Simulation summary

monoclinic Mn4N3 (#15) was studied in r2SCAN meta-GGA, where its volume per atom equals 10.2 Å3/atom.
Within r2SCAN+rVV10, FeScAlCrTe6 (P21/c) is found to have a volume per atom of 30.1 Å3/atom.
tetragonal Ba2Mn2BeAs2Te2 (#115) was studied in r2SCAN+rVV10, where its volume per atom equals 25.9 Å3/atom.
triclinic Zr2CO6 (#2) was studied in r2SCAN+rVV10, where its volume per atom equals 12.2 Å3/atom.
Within r2SCAN+U, rhombohedral HgNi4O5 (#166) is found to have a volume per atom of 10.5 Å3/atom.
Within r2SCAN+U+rVV10, monoclinic TiTaF7 (#4) is found to have a volume per atom of 12.2 Å3/atom.
monoclinic Ni2HfZrS6 (#12) was studied in r2SCAN+rVV10, where its volume per atom equals 22.3 Å3/atom.
cubic Ti3Mn8Sn5 (#221) was studied in r2SCAN meta-GGA, where its volume per atom equals 17.0 Å3/atom.
monoclinic Ba5YO6 (#12) was studied in r2SCAN meta-GGA, where its volume per atom equals 19.6 Å3/atom.
Within r2SCAN+U, orthorhombic cobaltous oxide (#20) is found to have a volume per atom of 9.7 Å3/atom. When CoO (Fm-3m) is measured, the volume is 9.65 Å³/atom (diffraction).
Within r2SCAN+rVV10, hexagonal In2V2Te5 (#194) is found to have a volume per atom of 27.2 Å3/atom.
ZnGaN2 (P3m1) was studied in r2SCAN meta-GGA, where its volume per atom equals 12.2 Å3/atom.